Computed values

| Formula | Space group | Case | Method | Remark | V/N [Å3/atom] | observed |
|---|---|---|---|---|---|---|
| Fe6NiPt5 | Immm, orthorhombic | -1% biaxial strain in the (100) plane | SevenNet-0 (machine-learned potential) | - | 13.4 | - |
| ordered CaHf0.5Ti0.5O3 | I4/m, tetragonal | - | optB88-vdW | - | 12.2 | - |
| F3HgNa | R3c, rhombohedral | - | LDA | doubtful: it relaxed to a cell whose proportions differ from the given one's by over 8% | 13.2 | - |
| Zr3TiPd12 | P-3m1 | - | r2SCAN+D3(BJ)-ATM | - | 15.6 | - |
| Bi2S7Sr2 | Imma, orthorhombic | at 4 GPa | PBEsol | - | 24.0 | - |
| Al3BN6Sc2 | R3, rhombohedral | - | SOGGA | - | 10.6 | - |
| HgPb3S5Sn | R3m, rhombohedral | - | OFR2 | - | 24.3 | - |
| double perovskite La2LiNbO6 | - | - | r2SCAN | - | 12.9 | - |
| CuAl8 | I4/mmm | - | EAM (force field) | - | 16.1 | - |
| PtZn | Pmmn, orthorhombic | - | PBEsol | - | 14.3 | PtZn (P4/mmm): volume 14.40 Å³/atom (diffraction) |
| C8H10BrNO | P-1, triclinic | - | rVV10 | - | 9.6 | volume 10.09 Å³/atom (295 K, diffraction) |
| ZrGeO4 (zirconium germanate) | P4/nbm, tetragonal | - | r2SCAN | - | 10.3 | ZrGeO4 (I41/a): volume 10.41 Å³/atom (diffraction) |
| LaScO3 (lanthanum scandate) | P3m1, trigonal | - | SevenNet-0 (machine-learned potential) | - | 14.3 | LaScO3 (Pnma): volume 13.31 Å³/atom (diffraction) |
| AlGaMgSe3Te | P1, triclinic | - | PET-MAD-S 1.6 (machine-learned potential) | - | 27.3 | - |
| Hf2S2Se4Ta | P3m1, trigonal | +1.6% uniaxial strain along [0001] | r2SCAN+rVV10 | - | 23.5 | - |
| Hf3O8Sn | Cmmm, orthorhombic | - | SevenNet-0 (machine-learned potential) | - | 11.1 | - |
| Bi2O2S (bismuth oxysulfide) | Pnnm, orthorhombic | +1% biaxial strain in the (100) plane | HSE06 | - | 18.1 | - |
| COScY | R-3m, rhombohedral | - | SCAN+rVV10 | - | 15.4 | - |
| CoFe3MnNi | P4mm, tetragonal | -0.8% biaxial strain in the (001) plane | MEAM (force field) | - | 11.7 | - |
| N (nitrogen) | Immm, orthorhombic | at 1.5 GPa | MACE-MPA-0+D3(BJ) (machine-learned potential) | doubtful: it relaxed to a cell whose proportions differ from the given one's by over 8% | 19.2 | - |
| C4H8Cl2N8Zn | P21/c, monoclinic | at 6 GPa | r2SCAN+D3(BJ) | - | 9.3 | C4H8Cl2N8Zn (P21/c) at ambient pressure: volume 12.12 Å³/atom (293 K, diffraction) |
| AgCu2S4Sb | I-42m, tetragonal | - | PBEsol | - | 20.3 | - |
| Co2LiSi | Fm-3m | - | LDA | - | 9.5 | - |
| Se2Sn2Te3Zn3 | C2/m, monoclinic | - | PET-OMAD-S (machine-learned potential) | - | 24.0 | - |
| ordered Ba1.5Ca0.5HfO4 | P-3m1, trigonal | - | PBEsol | - | 17.7 | - |
| Hg3Se4Te2Zn3 | Cm, monoclinic | -0.8% biaxial strain in the (100) plane | PBEsol | - | 27.2 | - |
| SrNiO3 (strontium nickelate) | P63mc, hexagonal | -2.25% biaxial strain in the (11-20) plane | r2SCAN | - | 11.6 | - |
| HLaS | P-6m2, hexagonal | at 12 GPa | PBEsol | - | 15.7 | - |
| AlIn5P4Sb2 | Pm, monoclinic | - | r2SCAN | - | 27.8 | - |
| C5Mo2Ta2Zr | C2/m, monoclinic | +1% biaxial strain in the (100) plane | PET-OMat-S (machine-learned potential) | - | 11.5 | - |
| Sc2Te3 | Fddd | +1% biaxial strain in the (100) plane | vdW-DF2 | - | 33.3 | unstrained Sc2Te3 (Fddd): volume 29.41 Å³/atom (298 K, diffraction) |
| Al4AsNSb2 | P3m1, trigonal | - | PBEsol | - | 22.4 | - |